Calculated properties

tetragonal K2Na2SeTe (P4mm) was studied in r2SCAN0, where its computed band gap equals 3.76 eV.
HgCdSeTe (I212121) was studied in PBEsol+D3(BJ), where its computed band gap equals 0.00 eV.
Within optB88-vdW, trigonal ZrTiSe2Te2 (P3m1) is found to have a computed band gap of 0.00 eV.
Within HSE06, tetragonal WPtAu (I4mm) is found to have a computed band gap of 0.00 eV.
orthorhombic ScInZr2C4 (Cmmm) was studied in LDA, where its computed band gap equals 0.00 eV.
tetragonal Y3Si2 (P4/mbm) (same cell size and shape as Sc3Si2) was studied in HSE06, where its computed band gap equals 0.00 eV.
Within HSE06, rhombohedral Au3TaSeTe3 (R3m) is found to have a computed band gap of 1.52 eV.
Within HSE06+D3(BJ), In3Te4 (R-3m) (+1% biaxial strain in the (0001) plane) is found to have a computed band gap of 0.00 eV.
orthorhombic SrYAgTe3 (Cmcm) (same cell size and shape as BaYAgTe3) was studied in HSE06, where its computed band gap equals 1.54 eV.
rhombohedral PbCd5Se6 (R3) was studied in M05-2X, where its computed band gap equals 3.43 eV.
Within HSE06, monoclinic Ir2SbAsSe2 (P2_1) is found to have a computed band gap of 1.74 eV.
tetragonal Zn2GeSiN4 (I-4) was studied in HSE06, where its computed band gap equals 4.02 eV.
Within HSE06, Rb2LiRhBr6 (P-3m1) is found to have a computed band gap of 2.79 eV.
Within HSE06, rhombohedral Mn (R-3m) (pressure: 15 GPa) is found to have a computed band gap of 0.00 eV. When Mn (P4132) at ambient pressure is measured, the band gap is 0 eV (a metal, no gap).
Within HSE06, ZrCo4Sn (F-43m) is found to have a computed band gap of 0.00 eV.
CsNaH2I4 (I422) was studied in HSE06, where its computed band gap equals 3.78 eV.
Within HSE06, B2 PdCu (Pm-3m) (pressure: 12 GPa) is found to have a computed band gap of 0.00 eV. When PdCu (Pm-3m) at ambient pressure is measured, the band gap is 0 eV (metallic, no gap).
Within LDA, trigonal NaTlS (P3m1) is found to have a computed band gap of 1.48 eV.
face-centered cubic Rh was studied in HSE06, where its computed band gap equals 0.00 eV. In the lab, it shows a band gap of 0 eV (a metal, no gap).
tetragonal ordered Mg0.75Zn0.25Te (I-42m) was studied in HSE06, where its computed band gap equals 2.92 eV.
trigonal Si3C (P-3m1) (uniaxial [11-20] strain of +2%) was studied in HSE12s, where its computed band gap equals 0.00 eV.
Within DD-r2SCANH, tetragonal LaBiO2Cl2 (P4mm) is found to have a computed band gap of 4.14 eV.
Within HSE06, tetragonal Mo2Ge (P4/nmm) (same cell size and shape as Ti2Ge) is found to have a computed band gap of 0.00 eV.
tetragonal HfMoCu (P4/nmm) was studied in HSE06, where its computed band gap equals 0.00 eV.
Within HSE12s, tetragonal Pd2PtAl3 (P4/mmm) is found to have a computed band gap of 0.00 eV.
tetragonal VMnIn (I4mm) was studied in HSE06, where its computed band gap equals 0.00 eV.
monoclinic K2CaHfS4 (P2/m) was studied in QSGW, where its computed band gap equals 3.28 eV.
Within PBEsol+D3(BJ), tetragonal Zn3SSe2 (I-4m2) is found to have a computed band gap of 1.57 eV.
orthorhombic CuMg3Zn2 (Amm2) was studied in vdW-DF3-opt2, where its computed band gap equals 0.00 eV.
Within HSE06, tetragonal Mo2Si (I4/mmm) is found to have a computed band gap of 0.00 eV.
Within HISS, tetragonal Ca4CdAs (P4/mmm) is found to have a computed band gap of 0.00 eV.
rhombohedral ordered Sn0.9Si0.1 (R3m) was studied in HSE06, where its computed band gap equals 0.00 eV.